Computed values

We ran PBEsol on an O_N center in B1 ScN (1 in 16) and found that its substitution energy is -3.11 eV.
We ran PBEsol on a Ga_Zn center in ordered ZnSe0.25S0.75 [P-43m, cubic] (1 in 16) and found that its theoretical widest gap near the Fermi level is 1.375 eV and its theoretical gap between filled and empty levels is 0.000 eV.
We ran PBE on In3Al3P4As2 [Cm, monoclinic] and found that its hole mass (harmonic mean over directions) is 0.233 m_e and its energy of mixing from In3P2As and Al3P2As in the Cm structure is 20.83 meV/atom.
We ran PBEsol on a N_C center in Si3C [P3m1, trigonal] (1 in 9) and found that its density of states within about 0.4 eV of the Fermi level is 0.239 states/eV per atom.
We ran SevenNet-l3i5 (machine-learned potential) on a (100)-oriented surface of NiCoGeSi [P21, monoclinic] (9.1 Å film) and found that its surface energy is 0.71 J/m2.
We ran LDA on SnGeI4 [P2/m] and found that its shear modulus (Hill average) is 8.49 GPa, its Young's modulus (Hill average) is 21.98 GPa and its Poisson's ratio (Hill average) is 0.295.
We ran LAK on a neutral Bi-on-Sb antisite in a sheet of SnBiSbS4 (28-atom cell) (remark: doubtful) and found that its ionization potential is 6.01 eV.
When a (100)-oriented surface of ordered InTe0.5S0.5 [Pmn21, orthorhombic] (8.4 Å film) is calculated with RPBE (remark: doubtful: it includes the strain energy of another functional's geometry), the surface energy is -0.14 J/m2.
When GeSi2N4 [P21/m, monoclinic] is calculated with HSEsol, the theoretical widest gap near the Fermi level is 5.396 eV and the theoretical gap between filled and empty levels is 5.396 eV.
When an atomically thin sheet of Hg3B2O6 [R-3c, rhombohedral] (2 layers) is calculated with HSE06@PBE, the electron affinity is 3.28 eV.
When a (100)-oriented surface of CrPAs [C2/m, monoclinic] (14.6 Å film) is calculated with PBEsol (remark: doubtful), the surface energy is 1.52 J/m2.
When Ir2Co2C [P4/mmm, tetragonal] is calculated with PBE, the density is 14.33 g/cm³, the mean distance to the nearest neighbour is 2.108 Å, the lattice constant a is 3.877 Å, the lattice constant c is 3.965 Å, the mean distance from Co to its 2 nearest neighbours is 1.939 Å and the mean distance from Ir to its 2 nearest neighbours is 2.362 Å.
We ran PBE on an atomically thin sheet of 2H-WTe2 (1 layer) and found that its electron affinity is 3.58 eV.
We ran PBE+D3(BJ) on an atomically thin sheet of Sc2F3Br3 [R3, rhombohedral] (3 layers) and found that its theoretical smallest direct gap is 1.764 eV.
We ran PBE on SnMg4Si3N8 [R3m, rhombohedral] and found that its electron effective mass is 0.22 m_e.
When a (110)-oriented surface of fluorite-type CuAl2 (8.1 Å film) is calculated with PBEsol+D3(BJ), the work function is 4.53 eV.
We ran PBEsol on a (010)-oriented surface of CGeSi4 [Imm2, orthorhombic] (3.6 Å film) and found that its electron affinity is 4.23 eV.
When a neutral Mo-on-Te antisite (next to 3 W) in WMoTe4 [P-6m2] (24-atom cell) is calculated with r2SCAN+rVV10, the theoretical gap between filled and empty levels is 0.000 eV.
When a Zr_Hf center (next to 2 C and 4 N) in Hf4CN3 [Cmmm, orthorhombic] (25% Zr) is calculated with WC, the density of states within about 0.4 eV of the Fermi level is 0.263 states/eV per atom.
When a Si_As center (site 1 of 2) in Al5PAs2Sb2 [P1, triclinic] (1 in 6) is calculated with LDA, the theoretical widest gap near the Fermi level is 0.845 eV and the theoretical gap between filled and empty levels is 0.000 eV.
We ran PBE on a (11-20)-oriented surface of Zn3SSe2 [P3m1, trigonal] (8.0 Å film) and found that its mean distance to the nearest neighbour is 2.368 Å, its distance between the film's outermost nuclei is 6.500 Å and its shortest distance between two atoms is 2.284 Å.
We ran HSE06@PBE on a (110)-oriented surface of SnS2 [I-42d, tetragonal] (13.0 Å film) and found that its theoretical band gap is 2.51 eV. In the lab, bulk SnS2 (2H, P-3m1) shows a band gap of 2.2 eV (indirect).
We ran r2SCAN on Y2ScInGa2N6 [Cm] and found that its density is 6.335 g/cm³, its mean distance to the nearest neighbour is 2.164 Å, its lattice constant a is 16.59 Å, its lattice constant b is 3.231 Å, its lattice constant c is 5.764 Å and its β of the conventional cell is 107.9 °.
When MgSiO3 [C2/m, monoclinic] is calculated with PBEsol0, the theoretical band gap is 6.91 eV. Experimentally, MgSiO3 (enstatite, Pbca) has a band gap of 8.8 eV (300 K, normal-incidence specular reflectance).
When a (010)-oriented surface of MoWTaTi [Cmm2, orthorhombic] (4.5 Å film) is calculated with LDA, the surface energy is 2.83 J/m2.
When a N_O center in BeO [P42/mnm, tetragonal] (12.5% N) is calculated with PBEsol, the net spin moment of the cell is 1 μB and the largest spin moment on one atom is 0.497 μB.
We ran LDA (VWN) on L12 Pt3V and found that its magnetic moment is 0.31 μB/atom. When Pt3V (Pm-3m) is measured, the saturation moment per atom is 0.025 μB (4.2 K, high-field magnetization to 150 kOe).
When Mo2WS6 [Cm, monoclinic] is calculated with PBE+D3(BJ), the lattice constant a is 15.06 Å, the lattice constant b is 3.154 Å, the lattice constant c is 7.019 Å, the density is 6.083 g/cm³, the mean distance to the nearest neighbour is 2.400 Å and the β of the conventional cell is 111.5 °.
We ran r2SCAN+SOC on a Mo_Ta center in cubic Laves phase TaBe2 (1 in 8) and found that its density of states within about 0.4 eV of the Fermi level is 0.534 states/eV per atom.
We ran SevenNet-l3i5+D3(BJ) (machine-learned potential) on ZrZnO3 [R3c, rhombohedral] and found that its elastic constant C44 is 58.13 GPa.
We ran r2SCAN on an Au_Mg center (site 1 of 2) in Zn2MgO3 [P3m1, trigonal] (1 in 6) and found that its net spin moment of the cell is 1 μB and its largest spin moment on one atom is 0.340 μB.
We ran r2SCAN on Zr substituting for Nb in HfTaNbC3 [P3m1] (1 in 4) and found that its density of states within about 0.4 eV of the Fermi level is 0.263 states/eV per atom.